DFT results

Within r²SCAN, YCo2As2 (space group I4/mmm) is found to have a largest site-resolved magnetic moment of 0.92 μ_B, a magnetization of 0.25 T, an absolute value of the spin polarization at E_F of 1 % and an E(lowest non-FM order) − E(FM) of 4.5 meV per magnetic atom.

Within r²SCAN, NaTlMnO4 (space group P-3m1) is found to have a largest site-resolved magnetic moment of 0.85 μ_B, a magnetization of 0.11 T, an absolute value of the spin polarization at E_F of 100 % and an E(lowest non-FM order) − E(FM) of 16 meV per magnetic atom.

Within r²SCAN, RbCo3H6 (space group C2/m) (remark: the magnetic order is undecided) is found to have a largest site-resolved magnetic moment of 1.22 μ_B, a magnetization of 0.42 T, an absolute value of the spin polarization at E_F of 100 % and an E(lowest non-FM order) − E(FM) of 1 meV per magnetic atom.

AgCrOF5 (space group Cm) was studied in r²SCAN, where its largest site-resolved magnetic moment equals 0.73 μ_B and its magnetization equals 0.00 T.

Within r²SCAN+U+rVV10, MoCl3 (space group P63/mcm) is found to have a largest site-resolved magnetic moment of 2.09 μ_B, a magnetization of 0.00 T and an E(lowest non-FM order) − E(FM) of -144.5 meV per magnetic atom.

Within r²SCAN+rVV10, Na2MnN2 (space group I-4) is found to have a largest site-resolved magnetic moment of 2.64 μ_B and a magnetization of 0.18 T.

Within r²SCAN+U+rVV10, MnScAlO4 (space group R3m) is found to have a largest site-resolved magnetic moment of 3.96 μ_B, a magnetization of 0.00 T and an E(lowest non-FM order) − E(FM) of -117 meV per magnetic atom.

Within GGA-PBEsol, SrLaVO4 (space group I4mm) is found to have a largest site-resolved magnetic moment of 1.15 μ_B, a magnetization of 0.00 T, an absolute value of the spin polarization at E_F of 0.0 % and an E(lowest non-FM order) − E(FM) of -58 meV per magnetic atom.

Ca2Mn5Ge3 (space group I4/mmm) was studied in r²SCAN (remark: the magnetic order is undecided), where its largest site-resolved magnetic moment equals 3.58 μ_B, its magnetization equals 0.17 T, its absolute value of the spin polarization at E_F equals 6 % and its E(lowest non-FM order) − E(FM) equals -129 meV per magnetic atom.

GdPdIn (space group P-62m) was studied in GGA-PBE, where its largest site-resolved magnetic moment equals 6.98 μ_B, its magnetization equals 0.00 T, its absolute value of the spin polarization at E_F equals 0.0 % and its E(lowest non-FM order) − E(FM) equals -5 meV per magnetic atom.

Na4CuNiS4 (space group I222) was studied in r²SCAN, where its largest site-resolved magnetic moment equals 1.42 μ_B, its magnetization equals 0.00 T and its E(lowest non-FM order) − E(FM) equals -24 meV per magnetic atom.

Within r²SCAN, Mn2AlSbO6 (space group R3) is found to have a largest site-resolved magnetic moment of 4.14 μ_B, a magnetization of 0.00 T and an E(lowest non-FM order) − E(FM) of -42 meV per magnetic atom.

Within r²SCAN, Rb3IrO2 (space group P4_2/mnm) (remark: the magnetic order is undecided) is found to have a largest site-resolved magnetic moment of 0.86 μ_B, a magnetization of 0.15 T and an E(lowest non-FM order) − E(FM) of 0.0 meV per magnetic atom.

HgMn2O4 (space group I4_1/amd) was studied in r²SCAN, where its largest site-resolved magnetic moment equals 3.25 μ_B, its magnetization equals 0.00 T and its E(lowest non-FM order) − E(FM) equals -56 meV per magnetic atom.

CrTaO4 (space group I41md) was studied in PBE+U, where its largest site-resolved magnetic moment equals 2.47 μ_B, its magnetization equals 0.52 T and its E(lowest non-FM order) − E(FM) equals 2 meV per magnetic atom.

MgMnNiGa (space group F-43m) was studied in r²SCAN, where its largest site-resolved magnetic moment equals 3.84 μ_B, its magnetization equals 0.87 T, its absolute value of the spin polarization at E_F equals 31 % and its E(lowest non-FM order) − E(FM) equals 105.1 meV per magnetic atom.

Gd6WO12 (space group R-3) was studied in r²SCAN, where its largest site-resolved magnetic moment equals 6.83 μ_B, its magnetization equals 0.00 T and its E(lowest non-FM order) − E(FM) equals -5 meV per magnetic atom.

NiSeO4 (space group Cmcm) was studied in r²SCAN+rVV10, where its largest site-resolved magnetic moment equals 1.65 μ_B, its magnetization equals 0.00 T and its E(lowest non-FM order) − E(FM) equals -22 meV per magnetic atom.

Eu2(CN2)F2 (space group I4/mmm) was studied in r²SCAN (remark: the magnetic order is undecided), where its largest site-resolved magnetic moment equals 6.70 μ_B, its magnetization equals 1.56 T, its absolute value of the spin polarization at E_F equals 100 % and its E(lowest non-FM order) − E(FM) equals 1 meV per magnetic atom.

Within r²SCAN+U, NiAuF6 (space group P-1) is found to have a largest site-resolved magnetic moment of 1.66 μ_B, a magnetization of 0.12 T and an E(lowest non-FM order) − E(FM) of 4 meV per magnetic atom.

Rb4EuSi2Se6 (space group C2) was studied in GGA-PBE, where its largest site-resolved magnetic moment equals 6.87 μ_B, its magnetization equals 0.19 T and its E(lowest non-FM order) − E(FM) equals 0.0 meV per magnetic atom.

KCr3O8 (space group C2/m) was studied in r²SCAN, where its largest site-resolved magnetic moment equals 2.22 μ_B, its magnetization equals 0.00 T and its E(lowest non-FM order) − E(FM) equals -12 meV per magnetic atom.

Within r²SCAN, ScTiCu2 (space group Fm-3m) is found to have a largest site-resolved magnetic moment of 1.00 μ_B, a magnetization of 0.00 T, an absolute value of the spin polarization at E_F of 0.0 % and an E(lowest non-FM order) − E(FM) of -10.6 meV per magnetic atom.

Within r²SCAN, KCr2F6 (space group P4/mmm) is found to have a largest site-resolved magnetic moment of 2.81 μ_B, a magnetization of 0.65 T, an absolute value of the spin polarization at E_F of 100 % and an E(lowest non-FM order) − E(FM) of 13.2 meV per magnetic atom.

Within r²SCAN+U, NiMnTiO4 (space group Imma) is found to have a largest site-resolved magnetic moment of 4.00 μ_B, a magnetization of 0.45 T and an E(lowest non-FM order) − E(FM) of -34 meV per magnetic atom.

CoRuCl6 (space group R-3) was studied in r²SCAN+U, where its largest site-resolved magnetic moment equals 2.64 μ_B and its magnetization equals 0.00 T.

ordered Zr0.25Ti0.75H (space group Fm-3m) was studied in r²SCAN, where its largest site-resolved magnetic moment equals 0.05 μ_B, its magnetization equals 0.05 T, its absolute value of the spin polarization at E_F equals 3 % and its E(lowest non-FM order) − E(FM) equals 0.7 meV per magnetic atom.

HfTaMn4 (space group F-43m) was studied in r²SCAN, where its largest site-resolved magnetic moment equals 2.39 μ_B, its magnetization equals 0.00 T and its absolute value of the spin polarization at E_F equals 0.0 %.

Within r²SCAN, Y2Cu2O5 (space group I4_1/amd) is found to have a largest site-resolved magnetic moment of 0.55 μ_B, a magnetization of 0.00 T and an E(lowest non-FM order) − E(FM) of -67 meV per magnetic atom.

In experiments on SrMnGe (P4/nmm), the ordered moment is 3.29 μB (for Mn, at a low temperature, by neutron diffraction). SrMnGe (space group P4/nmm) was studied in r²SCAN, where its largest site-resolved magnetic moment equals 4.03 μ_B, its magnetization equals 0.00 T and its E(lowest non-FM order) − E(FM) equals -280 meV per magnetic atom.

Tl4Ti3F13 (space group C2) was studied in r²SCAN+U, where its largest site-resolved magnetic moment equals 0.70 μ_B, its magnetization equals 0.10 T and its E(lowest non-FM order) − E(FM) equals 1 meV per magnetic atom.

Within r²SCAN, NaMn4HO4 (space group I-4) is found to have a largest site-resolved magnetic moment of 3.63 μ_B, a magnetization of 0.00 T and an E(lowest non-FM order) − E(FM) of -282 meV per magnetic atom.